DFT results

r²SCAN predicts that the (100) surface of IrTaO4 in I41md has a VBM depth below vacuum of 5.79 eV.

r2SCAN+DMFT at 600 K with a fixed double counting, paramagnetic, with an assumed rate for phonons gives ThHf2Co9 in R-3m (remark: with mostly assumed scattering) a dc resistivity ρ at T = 600 K (DMFT) of 79 μΩ cm.

HSE06 gives Sr$_3$InP$_3$ (strontium indium phosphide) in #62 a formation energy of -1.07 eV/atom.

r²SCAN predicts that LiNb$_{10}$O$_{18}$ (lithium niobium oxide) in #14 has a formation energy of -2.66 eV/atom.

MPB, on r2SCAN with the gap of HSE06 predicts that CdCuAgGeSe$_4$ in #82 has a minimum center-to-center spacing of two waveguides at a wavelength of 1550 nm of 1191 nm.

r²SCAN gives CuHgInTe$_3$ (copper mercury indium telluride) in #8 an ε$_{elec}$ from r2SCAN of 12.95.

r2SCAN+rVV10 gives Na$_2$CuAs (sodium copper arsenide) in #63 a lattice contribution to the thermal conductivity at 300 K, maximized over direction (Boltzmann equation, r2SCAN functional) of 3.05 W/(m·K).

Boltzmann equation in the hybrid HSE06 predicts that trimanganese tellurate (Mn$_3$TeO$_6$) in #148 (temperature: 300) (remark: without scattering by spins) has an average lattice thermal conductivity at 300 K from the Boltzmann transport equation (HSE06) of 3.33 W/(m·K), a LTC in the most thermally resistive direction at 300 K from the phonon Boltzmann equation at the HSE06 level of 3.15 W/(m·K) and an anisotropy factor κ$_{lat}$(max)/κ$_{lat}$(min) at T = 300 K from the BTE with the HSE06 hybrid functional of 1.08.

Experiment gives Rb2Cd5As4 (Cmcm) a volume of 26.81 Å³/atom (200 K, diffraction). r2SCAN+rVV10 predicts that Rb2Cd5As4 in Cmcm has a mean atomic volume of 26.7 Å3/atom.

HSE06 predicts that strontium vanadate fluorapatite (SVAP) has a calculated minimum vertical gap between the valence and conduction bands of 5.68 eV and a calculated SOC-corrected band gap of 5.66 eV.

HSE06 predicts that CdGe$_2$O$_5$ in #2 has a formation energy of -1.57 eV/atom.

r2SCANh predicts that AlCaSiO$_4$F in #15 has a static ε$_r$ of 8.8.

r2SCAN, intrinsic part, bands filled at 300 K gives intermetallic LaPdSn in #189 a σ$_{SH}$ (r2SCAN, spin ∥ spin current) of 6 ħ/e S/cm and a spin Hall conductivity σ$_{SH}$ from the r2SCAN meta-GGA of -65 ħ/e S/cm.

r²SCAN predicts that TiCaTeO$_6$ in #149 has a mean atomic volume of 12.8 Å3/atom.

PBEsol predicts that cobalt monoboride (CoB) in #62 has a G-modulus of 164 GPa and an elastic modulus of 422 GPa.

strained cells' levels (r2SCAN, without spin-orbit coupling) predicts that cadmium(II) telluride (CdTe) has an electron DP constant of 5.6 eV.